First-principles data

We ran SevenNet-l3i5 (machine-learned potential) on NbCoMo4 (#35) (remark: without LO-TO splitting) and found that its highest optical phonon frequency at Γ is 227 cm⁻¹.

We ran LAK on KNa2AsO4 (#121) and found that its V/N is 14.8 Å³/atom.

We ran DFT-HSE06 on Cs4TlI4Cl (I4) (-0.8% uniaxial strain along [100]) and found that its lowest optical phonon frequency at Γ (imaginary shown as negative) is 24.86 cm⁻¹.

When Ba4P2ClBr (#10) is calculated with DFT-r2SCAN (remark: doubtful), the hole effective mass (harmonic mean over directions) is 1.680 m0.

We ran rSCAN on Pt5In (#10) and found that its near-Fermi-level density of states (DOS, window half-width ≈ 0.4 eV) is 0.802 states/eV per atom.

We ran DFT-PBEsol on TiGe (#62) (at the lattice parameters of ZrGe) and found that its near-Fermi-level density of states (DOS, window half-width ≈ 0.2 eV) is 0.444 states/eV per atom.

When beta-Ga2O3 (uniaxial strain ∥ [010]: -2%) is calculated with WC, the E_strain is 3.513 meV atom⁻¹ and the σ (uniaxial, tension positive) is -5.355 GPa.

We ran DFT-r2SCAN on 4H-SiC ((10-10) in-plane biaxial strain of +1%) and found that its length of lattice vector c is 10.18 Å, its crystallographic density D_x is 3.170 g/cm^3, its mean nearest-neighbour distance is 1.887 Å, its smallest first-neighbour distance of carbon is 1.886 Å, its distance from C to its farthest first-shell neighbor is 1.911 Å and its out-of-plane strain normal to (10-10) is -0.289 %. When unstrained SiC (4H, P63mc) is measured, a = 3.081, c = 10.085 Å. When unstrained SiC (mixed 4H and 6H, P63mc) is measured, the density is 3.21 g/cm³ (ceramic, sintered with 1.5 wt% C added, about 0.6 wt% O in powder).

We ran MS0 on MgHfIrIn (#216) and found that its V/N is 17.9 Å³/atom.

When Zn4RhNi (I4/mmm) is calculated with DFT-r2SCAN, the near-Fermi-level density of states (DOS, window half-width ≈ 0.2 eV) is 0.353 states/eV per atom, the polarization-averaged intraband plasma energy is 6.100 eV, the ab-plane unscreened plasma frequency is 6.675 eV, the intraband plasma energy for polarisation parallel to the c axis is 4.744 eV, the ρ × λ (directional average) is 10.93 10⁻¹⁶ Ω m² and the ρ_0λ within the basal plane is 9.257 10⁻¹⁶ Ω m².

When CaCd2Zn2S5 (#160) is calculated with optB88-vdW (remark: doubtful: it includes the strain energy of another functional's geometry), the formation enthalpy is -1.04 eV atom⁻¹.

We ran SevenNet-l3i5 (machine-learned potential) on Hf2CuSn (#123) (remark: without LO-TO splitting) and found that its highest optical phonon frequency at Γ is 170 cm⁻¹.

When Cu2In2STeSe2 (#5) is calculated with DFT-PBEsol, the formation enthalpy is -0.38 eV atom⁻¹.

When Lu2RuNi3 (#166) is calculated with DFT-HSE06, the V/N is 15.1 Å³/atom.

When Ba2ZnH6 (P-3m1) (+2.4% biaxial strain in the (0001) plane, other dimensions held) is calculated with DFT-HSE06, the theoretical E_gap is 2.38 eV.

When La3Y3MgIn2Al3 (#44) is calculated with DFT-PBEsol, the bulk modulus K is 57 GPa.

When TiPtPdZn (#119) is calculated with PBEsol+DMFT, the max. long-lived d moment (PM state) is 0.168 μB, the highest instantaneous on-site magnetic moment of the d electrons is 1.616 μB and the quasiparticle mass enhancement 1/Z is 1.137.

When Cu3In2ScO6 (C2/m) is calculated with DFT-PBEsol (remark: without LO-TO splitting), the highest optical phonon frequency at Γ is 665 cm⁻¹.

When BeCdSn2SbAs3 (#8) ((001) in-plane biaxial strain of -3.6%) is calculated with SevenNet-0 (machine-learned potential), the E_strain is 11.84 meV atom⁻¹ and the average in-plane stress (σ_xx + σ_yy)/2 (tensile > 0) is -1.945 GPa.

When Y2Sc2Se3S (#6) ((001) in-plane biaxial strain of -2%) is calculated with DFT-r2SCAN, the lowest optical phonon frequency at Γ (imaginary shown as negative) is 102.1 cm⁻¹.

When Ag3AuTeSe (R3) (-1.6% biaxial strain in the (0001) plane) is calculated with DFT-HSE06, the theoretical direct band gap is 1.335 eV, the E_strain is 3.040 meV atom⁻¹ and the average in-plane stress (σ_xx + σ_yy)/2 (tensile > 0) is -1.299 GPa.

We ran DFT-PBEsol on Mg3FeO4 (#221) (remark: not the ground state) and found that its net magnetic moment μ is 0.00 Bohr magnetons per atom.

When HgTe (P3221) (+2% biaxial strain in the (11-20) plane) is calculated with DFT-HSE06, the out-of-plane strain normal to (11-20) is -0.120 %.

We ran HSE06+D3(BJ) on Nb3SeS8 (#12) (remark: doubtful: the cell and its end members may not have kept one structure) and found that its mixing energy relative to SeS2 and NbS2 in the C2 structure is 128.6 meV atom⁻¹.

We ran DFT-r2SCAN on TiNbWAl (#99) (P = 7.5 GPa) and found that its V/N is 15.8 Å³/atom.

We ran rVV10 on NiAl2S4 (#12) (at the lattice parameters of NiGa2S4) and found that its mean nearest-neighbour distance is 2.273 Å and its ⟨d_NN⟩ (Al site, 4-fold coordination) is 2.305 Å.

We ran DFT-HSE06 on Na2Pb2S3 (#12) (uniaxial strain ∥ [001]: +0.75%) and found that its theoretical E_gap is 1.91 eV.

When AlBAs2 (#115) ((001) in-plane biaxial strain of -1.5%) is calculated with RS-DDH, the theoretical direct band gap is 1.204 eV.

We ran SevenNet-l3i5 (machine-learned potential) on RbCdInI6 (P312) and found that its bulk modulus K is 8 GPa.

When VMoP2 (#44) is calculated with DFT-PBEsol, the formation enthalpy is -0.85 eV atom⁻¹.

When zircon-type LuPO4 (I41/amd) (-3% uniaxial strain along [001]) is calculated with DFT-PBEsol, the lowest optical phonon frequency at Γ (imaginary shown as negative) is 106.3 cm⁻¹, the orientation-averaged phonon thermal conductivity at 300 K is 15.64 W m-1 K-1, the basal-plane (⊥ c) lattice thermal conductivity at T = 300 K is 13.50 W m-1 K-1, the c-axis κ_lat at 300 K is 19.93 W m-1 K-1 and the Tr(κ_L)/3 at 300 K with zero isotopic mass variance is 15.66 W m-1 K-1. In experiments on unstrained LuPO4 (I41/amd), the thermal conductivity is 11.97 W/(m K) (polycrystal, 98% dense, 293 K, from thermal diffusivity and specific heat).

We ran PBEsol+SOC on Pd2Cu2InSn (#107) and found that its near-Fermi-level density of states (DOS, window half-width ≈ 0.2 eV) is 0.412 states/eV per atom.